Task: estimate the r2SCAN+U result for Mn2O9Sr3W (P-3m1, trigonal) (remark: has imaginary modes; without LO-TO splitting).
Answer: highest Γ-point phonon frequency 868 cm^-1

Measurements on BaO7Te2Zn (Ama2) find a volume of 14.12 Å³/atom (296 K, diffraction).
Task: estimate the r²SCAN result for BaO7Te2Zn (Ama2, orthorhombic).
Answer: volume 14.3 Å3/atom